DFT results

Within r²SCAN, tetragonal CdP2 (I4_122) is found to have an atomic volume of 22.4 Å3/atom. Experiment gives CdP2 (Pna21) a volume of 23.07 Å³/atom (diffraction).
Within r2SCAN+rVV10, cubic AuBr (F-43m) is found to have an atomic volume of 28.9 Å3/atom. Experiment gives AuBr (I41/amd) a volume of 27.85 Å³/atom (diffraction).
BeSiP2 (I-42d) was studied in r²SCAN, where its atomic volume equals 16.7 Å3/atom.
Within r²SCAN, monoclinic CaV4O11 (C2/m) is found to have an atomic volume of 15.3 Å3/atom.